Simulation summary

TlPbGeO3F [P-6m2], at 10 GPa; PET-OMAD-S (machine-learned potential); volume: 17 Å³/atom
CaO6PbSn2 [Pmm2], at a pressure of 6 GPa; DFT (PBEsol); volume: 13 Å³/atom
CrMo4Si3 [I4/mcm], (100) in-plane biaxial strain of +0.5%; MACE-MPA-0 (machine-learned potential); volume: 14 Å³/atom
Ag2SbSe4Sn [P2/m], (001) in-plane biaxial strain of -2.4%; PET-MAD-S 1.6 (machine-learned potential); volume: 23 Å³/atom
Ga2MgSe3Te [P1], P1 configuration, 50% heteroatomic pairs; DFT (PBEsol); volume: 27 Å³/atom
Cd2LuO6Sb [C2/m]; MACE-MPA-0 (machine-learned potential); volume: 13 Å³/atom
AsBa2BiCa2S [I4mm]; hybrid DFT (HSE06); volume: 34 Å³/atom
magnesium metasilicate post-perovskite [Cmcm], uniaxial [100] strain of +1.2%; DFT (r2SCAN); volume: 8 Å³/atom; vs measured: unstrained MgSiO3 (Pbca): volume 10.40 Å³/atom (diffraction)
Hf2IrSi2 [P4/mbm]; DFT (PBEsol); volume: 16 Å³/atom
Cl3CuRb2 [I4/mmm]; hybrid DFT (HSE06); volume: 32 Å³/atom
ordered AlP0.5As0.5 [Pmn21], uniaxial [010] strain of -2.4%; GFN1-xTB (tight binding); volume: 21 Å³/atom
Br5ClCrCs2 [I4mm], (001) in-plane biaxial strain of -1.2%; DFT (PBEsol); volume: 31 Å³/atom
TiZr2Ru4Ge2Si2 [Immm]; DFT (r2SCAN); volume: 16 Å³/atom
VGaSe2 [R-3m]; DFT (PBEsol); volume: 20 Å³/atom
ordered Cd0.75Hg0.25Se [Pm-3m]; DFT (PBEsol); volume: 22 Å³/atom
Au2In2STe3 [C2]; DFT (PBEsol); volume: 30 Å³/atom
Ba2O12Pd2SeTe [C2]; MACE-MPA-0 (machine-learned potential); volume: 15 Å³/atom
Ti (titanium) [Cccm]; hybrid DFT (HSE06); volume: 17 Å³/atom; vs measured: Ti (P63/mmc): volume 17.66 Å³/atom (diffraction)
perovskite AlCTi3; DFT (r2SCAN); volume: 14 Å³/atom
C6N4 [P-43m]; PET-OMat-S+D3(BJ) (machine-learned potential); volume: 6 Å³/atom
BaIn2Te4 [I422]; DFT (PBEsol); volume: 36 Å³/atom
S2Se4TiW2 [P3m1], uniaxial [11-20] strain of -2.4%; rev-vdW-DF2; volume: 20 Å³/atom
TaIr2 [Fd-3m]; OFR2; volume: 16 Å³/atom
La3Mg3NiPt2 [P-62m]; PET-OMat-S (machine-learned potential); volume: 23 Å³/atom
C8H7BrO2 [P-1], +1% biaxial strain in the (001) plane; PET-OMAD-S+D3(BJ) (machine-learned potential); volume: 10 Å³/atom; vs measured: unstrained C8H7BrO2 (P-1): volume 10.70 Å³/atom (173 K, diffraction)
AsLaSbY [R3m]; optB88-vdW; volume: 30 Å³/atom
RhSb2 (rhodium diantimonide) [P21/c], uniaxial [100] strain of -1.2%; DFT (r2SCAN); volume: 22 Å³/atom; vs measured: unstrained RhSb2 (P21/c): volume 21.58 Å³/atom (diffraction)
LuTe [P-6m2]; MACE-MPA-0 (machine-learned potential); volume: 28 Å³/atom; vs measured: LuTe (Fm-3m): volume 26.48 Å³/atom (diffraction)
stibivanite (O5Sb2V) [C2/c], nonmagnetic calculation; DFT (r2SCAN); volume: 15 Å³/atom; vs measured: O5Sb2V (C2/c): volume 14.76 Å³/atom (diffraction)
tetragonal SrZrO3 [I4/mcm], at 12 GPa; DFT (r2SCAN); volume: 13 Å³/atom; vs measured: SrZrO3 (Pnma) at ambient pressure: volume 13.79 Å³/atom (diffraction)
Au2PdZn2 [R-3m]; PET-OMat-S (machine-learned potential); volume: 16 Å³/atom
Ag4F3H [Pm-3m]; DFT (r2SCAN); volume: 14 Å³/atom